Calculated properties

## monoclinic VHf2C3 (No. 10)
r2SCAN results
volume: 11.3 Å³ per atom

## YN (P-6m2)
LDA results
remark: doubtful: it includes the strain energy of another functional's geometry
formation energy: -1.63 eV per atom
lab value: YN (fcc, Fm-3m): formation enthalpy -71.5 kcal/mol (298 K)

## rhombohedral InHg (No. 166), biaxial ε∥ = +1.2%, (0001) plane
r2SCAN results
remark: doubtful: the k-mesh, or the interpolation on it, may be too coarse
strain normal to the (0001) plane: -1.269 %

## TaMoS4 (C2/m), -1.5% uniaxial strain along [010]
PBE+D3(BJ) results
energy relative to the unstrained cell: 2.654 meV/atom
uniaxial stress, positive in tension: -3.058 GPa

## orthorhombic PNbO4 (No. 63)
PBE results
volume: 11.4 Å³ per atom

## Ba3Ti2SnO9 (P4/mmm), +2.4% biaxial strain in the (100) plane
rigid-ion Morse (force field) results
energy relative to the unstrained cell: 10.91 meV/atom
mean in-plane stress, positive in tension: 5.289 GPa

## InBiBr6, freestanding sheet, biaxially strained in plane by +1.2%
PET-MAD-S 1.6+D3(BJ) (machine-learned potential) results
remark: without LO-TO splitting
highest zone-center phonon: 199 cm⁻¹

## orthorhombic Ti4O7Te (No. 25)
PBEsol results
volume: 13.7 Å³ per atom

## Pt3Al (Pm-3m)
PBEsol results
elastic constant C44: 130.6 GPa
Poisson's ratio (Hill average): 0.315
longitudinal speed of sound in a polycrystal: 4.772 km/s
transverse speed of sound in a polycrystal: 2.482 km/s
elastic Debye temperature: 339.0 K

## orthorhombic AlNiTiCo (No. 47)
PBE results
density of states within about 0.2 eV of the Fermi level: 0.778 states/eV per atom
mean Fermi velocity: 3.359 10⁵ m/s

## orthorhombic Ni2Pt3Ge2Si3 (No. 65), external pressure of 16 GPa
PBE results
density of states within about 0.2 eV of the Fermi level: 0.427 states/eV per atom

## 312 MAX phase Ti3C2Ge
PBEsol results
volume: 12.0 Å³ per atom

## zinc blende AlP (No. 216), +0.75% strain applied along the [001] axis
HSE06 results
theoretical band gap: 2.29 eV
lab value: unstrained AlP (F-43m): band gap 2.45 eV (300 K, indirect absorption edge)

## monoclinic NbOI2 (No. 5), -2% strain applied along the [001] axis
PBE+D3(BJ) results
lattice constant a: 15.28 Å
lattice constant b: 3.894 Å
lattice constant c: 7.361 Å
density: 5.696 g/cm³
mean distance to the nearest neighbour: 2.337 Å
shortest distance from Nb to its first shell of neighbours: 1.852 Å
lab value: NbOI2 (C2): a = 15.113, b = 3.939, c = 7.528 Å (single crystal, 296 K, single-crystal X-ray diffraction, on the paper's own axes)

## FePO3 (C2/m)
rev-vdW-DF2 results
remark: not the ground state
largest spin moment on one atom: 3.461 μB

## GeBiSbTe4 (R-3m)
rVV10 results
remark: without LO-TO splitting
highest zone-center phonon: 156 cm⁻¹

## rhombohedral Mn4HfCa5O15 (No. 166)
r2SCAN results
magnetic moment: 0.00 μB per atom

## NbMo (Cmmm)
PBE results
density of states within about 0.2 eV of the Fermi level: 0.631 states/eV per atom
mean Fermi velocity: 7.462 10⁵ m/s

## SiGe (Pmm2)
PBEsol results
volume: 21.5 Å³ per atom

## PdNiGe2 (P21/m), -1.5% uniaxial strain along [010]
PBEsol results
volume: 14.5 Å³ per atom

## hexagonal Sn2Cu3Au3 (No. 187), biaxial ε∥ = +2%, (0001) plane
PET-OMat-S (machine-learned potential) results
volume: 17.7 Å³ per atom

## monoclinic NbTaN2 (No. 6), uniaxial strain ∥ [100]: +2%, transverse dimensions constant
rev-vdW-DF2 results
theoretical band gap: 0.00 eV

## 2H-CuAlO2 (P63/mmc)
PBE+D3 results
volume: 10.1 Å³ per atom
lab value: volume 9.99 Å³/atom (diffraction)

## hexagonal Ti2NCl (No. 187)
LDA results
theoretical band gap: 0.00 eV